Q: What does r²SCAN give for niobium hafnium oxide (NbHf3O8) in No. 10?
A: The unit cell dimension a is 4.833 angstrom, the unit-cell parameter b is 3.164 angstrom, the lattice parameter c is 9.640 angstrom, the calculated density is 8.520 g/cm^3, the avg. NN distance rNN is 2.057 angstrom and the angle β between the conventional lattice vectors a and c is 90.48 °.

Q: What does optB88-vdW give for lead hafnium titanium oxide (Pb3HfTi2O9) in No. 65 (at 8 GPa)?
A: The directional harmonic mean hole mass ⟨1/mh*⟩⁻¹ is 0.448 m_e.

Task: estimate the PBE result for intermetallic RuNiAl2 in No. 225.
Answer: electronic density of states near the Fermi level (within about 0.2 eV) 0.415 states/eV per atom, ⟨vF⟩ 4.370 10⁵ m/s, Voigt–Reuss–Hill shear modulus 85.44 GPa, Young's modulus (Voigt–Reuss–Hill average) 221.6 GPa, elastic modulus C11 255.3 GPa and elastic modulus C12 144.8 GPa

Task: estimate the PBEsol+U result for barium titanium lead oxide (Ba2TiPbO6) in No. 225.
Answer: lowest zone-center optical phonon frequency (negative if imaginary) -44.01 cm-1

Q: What does MACE-MPA-0+D3(BJ) (machine-learned potential) give for InGaAl2Sb4 in P-4m2?
A: The Voigt–Reuss–Hill shear modulus is 23.13 GPa, the Young's modulus (Voigt–Reuss–Hill average) is 60.83 GPa, the elastic modulus C11 is 92.89 GPa, the elastic modulus C12 is 25.67 GPa, the elastic modulus C13 is 45.47 GPa and the elastic modulus C33 is 74.23 GPa.

Task: estimate the AM05 result for TaN in P63/mmc.
Answer: electronic density of states near the Fermi level (within about 0.2 eV) 0.249 states/eV per atom and ⟨vF⟩ 4.954 10⁵ m/s

Task: estimate the PBE result for Zn3HgSTe3 in No. 25.
Answer: calculated electronic band gap 0.64 eV

Task: estimate the PET-MAD-S 1.6 (machine-learned potential) result for HfGe2SiO8 in No. 35.
Answer: K0 246 GPa

Task: estimate the PBE result for a sheet of HfPtS2Te2 (+0.75% uniaxial strain along a shortest lattice vector).
Answer: elastic strain energy 0.410 meV/atom and 2D uniaxial stress σ (positive in tension) 0.442 N/m

Task: estimate the SevenNet-l3i5 (machine-learned potential) result for ordered Sn0.25Si0.75O2 in No. 44.
Answer: formation energy -2.25 eV atom⁻¹

In the lab, unstrained Co (Fm-3m) shows a volume of 11.13 Å³/atom (diffraction).
Task: estimate the MEAM (force field) result for fcc cobalt metal (+1% biaxial strain in the (110) plane).
Answer: atomic volume 11.2 Å^3/atom

Q: What does PBE give for B1 lead monosulfide (+2.25% biaxial strain in the (001) plane)?
A: The elastic strain energy is 10.30 meV/atom and the direction-averaged in-plane stress σip (positive for tension) is 2.667 GPa.

Q: What does PBEsol give for a sheet of WMoTe4?
A: The unit cell dimension a is 3.424 angstrom, the unit-cell parameter b is 6.262 angstrom, the avg. NN distance rNN is 2.724 angstrom, the out-of-plane distance between the outermost atoms is 4.138 angstrom, the minimum first-shell coordination distance d_min of W is 2.687 angstrom and the maximum distance from W to its first-shell neighbors is 2.833 angstrom.

Task: estimate the LDA result for ordered Ga0.5Al0.5Sb in No. 8 (-1.6% uniaxial strain along [001]).
Answer: calculated direct band gap 0.225 eV

Q: What does rSCAN give for titanium tungsten silicide (TiWSi4) in No. 38 (remark: doubtful: it includes the strain energy of another functional's geometry)?
A: The formation energy is -0.17 eV atom⁻¹.

Q: What does PBEsol give for intermetallic Co2Pd in No. 139?
A: The atomic volume is 11.9 Å^3/atom.